Simulation summary

When InGaP2 [P3m1] is calculated with PBE, the calculated bandgap is 0.50 eV. Experiment gives InGaP2 (phase not stated) a band gap of 1.83 eV (p-type layer in tandem cell). We ran r2SCAN on RbSb2 [C2/m] and found that its calculated lowest direct bandgap is 0.920 eV. We ran PBE on Er3V2MnGe6 [Cmmm] and found that its length of lattice vector a is 5.498 angstrom, its b-axis length is 18.93 angstrom and its c lattice constant is 8.304 angstrom. When orthorhombic BaPbZr2O6 [No. 25] (ε_biax = +3% in the (001) plane, all other strains zero) is calculated with PW91 (remark: doubtful), the hole effective mass mh* harmonically averaged over directions is 1.652 m0. We ran HSE06 on anatase-type ZrO2 [I41/amd] and found that its calculated lowest direct bandgap is 5.836 eV. In the lab, ZrO2 (monoclinic, P21/c) shows a smallest direct gap of 5.3 eV (electron energy loss spectroscopy). When tetragonal CaMnB4C4 [No. 83] is calculated with PBEsol, the calculated bandgap is 0.00 eV. We ran HSE06@PBE on triclinic Zr3Ge3Si6N16 [No. 1] and found that its calculated bandgap is 4.20 eV. We ran PBE on trigonal BeZnS2 [No. 156] (ε_biax = +3% in the (0001) plane, all other strains zero) and found that its elastic strain energy is 16.17 meV per atom and its average of the two in-plane principal stresses (tension taken as positive) is 4.870 GPa. When Cd3SeTe2 [I-4m2] is calculated with GW (G₀W₀@PBE), the calculated bandgap is 1.14 eV. When rhombohedral In2NBr [No. 160] (under 1 GPa) is calculated with PBEsol, the length of lattice vector a is 3.575 angstrom, the c lattice constant is 24.66 angstrom, the crystallographic density Dx is 5.907 g/cm^3, the average nearest-neighbor distance is 2.514 angstrom, the minimum first-shell distance around Br is 2.926 angstrom and the maximum distance from Br to its first-shell neighbors is 2.937 angstrom. When tetragonal Sr2TiRuO6 [No. 123] is calculated with LDA, the density of states within about 0.2 eV of the Fermi energy is 0.361 states/eV per atom. We ran PBE on rhombohedral In6GaSb7 [No. 160] (biaxially strained by -0.8% in the (0001) plane) (remark: doubtful) and found that its density of states within about 0.4 eV of the Fermi energy is 0.055 states/eV per atom. When SiGe [Pmma] (-2.4% biaxial strain in the (100) plane) is calculated with GW (G₀W₀@PBE), the calculated lowest direct bandgap is 0.573 eV. When alpha-quartz SiO2 (biaxially strained by +1% in the (0001) plane) is calculated with PET-OMAD-S (machine-learned potential) (remark: without LO-TO splitting), the highest Γ-point phonon frequency is 1126 cm^-1. Measurements on unstrained SiO2 (P3221) find a highest zone-centre phonon of 1157 cm⁻¹ (1.5 K, infrared reflectivity fit). We ran r2SCAN+rVV10 on orthorhombic TaW2MoS8 [No. 25] and found that its average volume per atom is 18.4 A^3/atom. We ran r2SCAN on tetragonal Ta2Si [No. 140] (biaxially strained by +2% in the (100) plane) and found that its minimum optical phonon frequency ω_min at the Γ point (imaginary modes negative) is 98.85 cm^-1. We ran r2SCAN on cubic Ca2AlBiO6 [No. 225] (under 6 GPa) and found that its average volume per atom is 11.6 A^3/atom. We ran r2SCAN on trigonal V4CN3 [No. 156] (under 1.5 GPa) and found that its density of states within about 0.2 eV of the Fermi energy is 0.669 states/eV per atom. We ran PBE+D3(BJ) on 1T-NiTe2 [P-3m1] (-0.75% biaxial strain in the (10-10) plane) and found that its average volume per atom is 21.6 A^3/atom. When unstrained NiTe2 (P-3m1) is measured, the volume is 22.94 Å³/atom (diffraction). We ran PBE+D3(BJ) on trigonal ZrSnSe4 [No. 164] (biaxially strained by -2.4% in the (0001) plane) and found that its elastic strain energy is 12.63 meV per atom and its average of the two in-plane principal stresses (tension taken as positive) is -3.258 GPa. We ran PBE on monoclinic CdZn3O4 [No. 8] and found that its length of lattice vector a is 12.38 angstrom, its b-axis length is 3.364 angstrom, its c lattice constant is 5.860 angstrom, its crystallographic density Dx is 5.734 g/cm^3, its average nearest-neighbor distance is 2.026 angstrom and its lattice angle β of the conventional cell is 117.8 °. We ran HSE06 on YSc2N3 [P21/m] and found that its calculated bandgap is 0.98 eV. We ran PBEsol on tetragonal SrFeNO2 [No. 123] (under 5 GPa) and found that its average volume per atom is 10.7 A^3/atom. We ran CHGNet 0.3.0 (machine-learned potential) on tetragonal Zn2SSe [No. 115] and found that its average volume per atom is 21.8 A^3/atom. When AgNbO3 [Cmcm] is calculated with PBEsol, the formation energy from the elements is -1.89 eV/atom. When orthorhombic W5Ta [No. 65] is calculated with LAK, the density of states within about 0.2 eV of the Fermi energy is 0.358 states/eV per atom. When tetragonal ThFe4Al8 [No. 139] (under uniaxial strain of -0.75% in the [110] direction) is calculated with PBEsol, the length of lattice vector a is 8.690 angstrom, the c lattice constant is 4.992 angstrom, the crystallographic density Dx is 5.914 g/cm^3, the average nearest-neighbor distance is 2.581 angstrom, the minimum first-shell distance around Fe is 2.496 angstrom and the maximum distance from Fe to its first-shell neighbors is 2.648 angstrom. When trigonal ZrSe2 [No. 164] (in the unit cell of PtSe2) is calculated with r2SCAN+rVV10 (remark: doubtful: it relaxed to a cell whose proportions differ from the given one's by over 8%; without LO-TO splitting), the highest Γ-point phonon frequency is 269 cm^-1. We ran PBEsol on Sn2GeSiO8 [I-4] and found that its average volume per atom is 10.1 A^3/atom. When trigonal MoSiC2 [No. 156] (under uniaxial strain of +1.5% in the [0001] direction) is calculated with PET-OMat-S (machine-learned potential), the minimum optical phonon frequency ω_min at the Γ point (imaginary modes negative) is 160.5 cm^-1. When gamma-SnF2 (biaxially strained by +1% in the (001) plane) is calculated with PBEsol, the length of lattice vector a is 5.101 angstrom, the c lattice constant is 8.139 angstrom, the crystallographic density Dx is 4.915 g/cm^3, the average nearest-neighbor distance is 2.126 angstrom, the minimum first-shell distance around Sn is 2.126 angstrom and the maximum distance from Sn to its first-shell neighbors is 2.332 angstrom. Measurements on unstrained SnF2 (monoclinic, C2/c) find a density of 4.87 g/cm³ (293 K). When orthorhombic MnOTe [No. 44] is calculated with PBEsol, the magnetization M is 0.00 μB/atom.